| Crystal | Space group | System | Theory | Remark | Result | observed |
|---|---|---|---|---|---|---|
| stannite-type Cu2ZnSnSe4 | - | -2.4% [110] uniaxial strain | r²SCAN | - | lowest optical phonon at the zone centre (negative if imaginary) 58.66 cm⁻¹ | - |
| Ca3BiBrCl2 | #123 | - | HSE | - | volume 32.1 Å³/atom | - |
| Ba2TiMnSe6 | #164 | (0001)-plane biaxial strain: +2.25% | r²SCAN | not the ground state | lattice constant a 7.209 Å; lattice constant c 5.993 Å; density 5.241 g/cm³; mean distance to the nearest neighbour 2.710 Å; shortest distance from Ti to its first shell of neighbours 2.558 Å; longest distance from Ti to its first shell of neighbours 2.558 Å | - |
| Ti2GeSi3 | #5 | - | r²SCAN | - | lattice constant a 4.840 Å; lattice constant b 8.333 Å; lattice constant c 4.926 Å; density 4.846 g/cm³; mean distance to the nearest neighbour 2.552 Å; β of the conventional cell 119.4 ° | - |
| NaLiSrBr4 | #8 | P = 1 GPa | r²SCAN | - | lowest optical phonon at the zone centre (negative if imaginary) 27.04 cm⁻¹ | - |
| Pb2Sn2SSe3 | #25 | - | r²SCAN | without LO-TO splitting | highest zone-center phonon frequency 194 cm-1 | - |
| V2CrMo2 | #107 | - | WC | - | computed band gap 0.00 eV | - |
| Ta4CN3 | #25 | - | GGA-PBEsol | - | formation energy -1.09 eV/atom | - |
| MgZn5S4Te2 | #156 | - | GGA-PBEsol | - | bulk modulus 61 GPa | - |
| CuIn4Sb4S | #160 | - | GGA-PBEsol | - | density of states within about 0.2 eV of the Fermi level 0.473 states/eV per atom | - |
| Ge3Se4O2 | P1 | - | SCAN | - | computed band gap 1.59 eV | - |
| In4N3P | #6 | - | LAK | doubtful: it includes the strain energy of another functional's geometry | formation energy -0.13 eV/atom | - |
| Fe4Pd5 | I4/mmm | - | r²SCAN | without LO-TO splitting | highest zone-center phonon frequency 232 cm-1 | - |
| Cu2InGaSe4 | I-42m | - | HSE | - | volume 23.4 Å³/atom | - |
| Nb2Mo3 | #12 | - | PET-OMat-S (machine-learned potential) | - | shear modulus (Hill average) 72.29 GPa; Young's modulus (Hill average) 195.5 GPa; Poisson's ratio (Hill average) 0.352; longitudinal speed of sound in a polycrystal 5.794 km/s; transverse speed of sound in a polycrystal 2.769 km/s; elastic Debye temperature 362.8 K | Nb0.4Mo0.6 (alloy, bcc, Im-3m): Debye temperature = 429 K (calorimetric) |
| Cr2MoFe | #166 | - | MACE-MPA-0 (machine-learned potential) | - | shear modulus (Hill average) 97.64 GPa; Young's modulus (Hill average) 254.5 GPa; Poisson's ratio (Hill average) 0.303; longitudinal speed of sound in a polycrystal 6.508 km/s; transverse speed of sound in a polycrystal 3.458 km/s; elastic Debye temperature 489.2 K | - |
| Nb2CuRh | C2/m | - | PET-OMat-S (machine-learned potential) | - | transverse speed of sound in a polycrystal 2.267 km/s; elastic Debye temperature 305.6 K | - |
| MgTaAu2 | #123 | - | GGA-PBEsol | - | density of states within about 0.2 eV of the Fermi level 0.572 states/eV per atom; mean Fermi velocity 6.550 10⁵ m/s; shear modulus (Hill average) 52.07 GPa; Young's modulus (Hill average) 138.7 GPa; elastic constant C11 189.9 GPa; elastic constant C12 101.9 GPa | - |
| Hf2InC MAX phase | - | - | r2SCAN+SOC | - | density of states within about 0.2 eV of the Fermi level 0.236 states/eV per atom | - |
| MoPt2-type VNi2 | - | (010)-plane biaxial strain: -0.8% | r²SCAN | - | volume 11.0 Å³/atom | unstrained VNi2 (Immm): volume = 11.57 Å³/atom (diffraction) |
| Pt2NiSi6 | #164 | - | mBEEF | - | formation energy -0.37 eV/atom | - |
| MgCd3Te2S2 | Fmm2 | - | GGA-PBEsol | - | longitudinal speed of sound in a polycrystal 3.708 km/s; transverse speed of sound in a polycrystal 1.733 km/s; elastic Debye temperature 189.8 K | - |
| Nb2Ag | #129 | - | MACE-MPA-0 (machine-learned potential) | without LO-TO splitting | highest zone-center phonon frequency 201 cm-1 | - |
| NiPdAgIn | #47 | - | HSE | - | volume 15.6 Å³/atom | - |